crystal & symmetry & system & functional & remark & result & experiment \\
\hline
molybdenum disulphide & - & 2D form, uniaxial strain ε$_{xx}$ = +1.5%, x ∥ shortest lattice vector & DFT-PBEsol & without LO-TO splitting & top zone-centre optical mode 472 cm-1 & - \\
GeSi$_{5}$ & Imm2 & strained +2.4% in shear between [100] and [001] & GLLB-SC & doubtful & electron band mass 0.28 m_e & - \\
Ru4SnSi3 & R3 & on the lattice of Ru4GeSi3 & HSE06@PBE & doubtful: the step to a band edge, which was taken from another method's bands, may not hold here & theoretical E$_{g}$ (direct) 0.360 eV & - \\
Sr$_{4}$Cd$_{4}$Pb$_{3}$Te$_{3}$ & Cm & - & PET-OMAD-S (machine-learned potential) & - & minimum optical phonon frequency ω$_{min}$ at the Γ point (imaginary modes negative) 23.68 cm-1 & - \\
CaAgGaSb$_{2}$ & P3m1 & - & MACE-MPA-0 (machine-learned potential) & - & cell volume per atom 28 Å3/atom & - \\
Ga3AlN4 & Cm & Cm order with 29% unlike pairs & revPBE+D3(BJ) & doubtful: it includes the strain energy of another functional's geometry & formation energy -0.7 eV/atom & - \\
ZrSiO4 & P2/c & - & PET-MAD-S 1.6 (machine-learned potential) & - & cell volume per atom 11 Å3/atom & ZrSiO4 (I41/amd): volume = 10.91 Å³/atom (diffraction) \\
Nb2Sn2S6TeSe & P3m1 & - & DFT (LDA) & - & theoretical energy gap 0.0 eV & - \\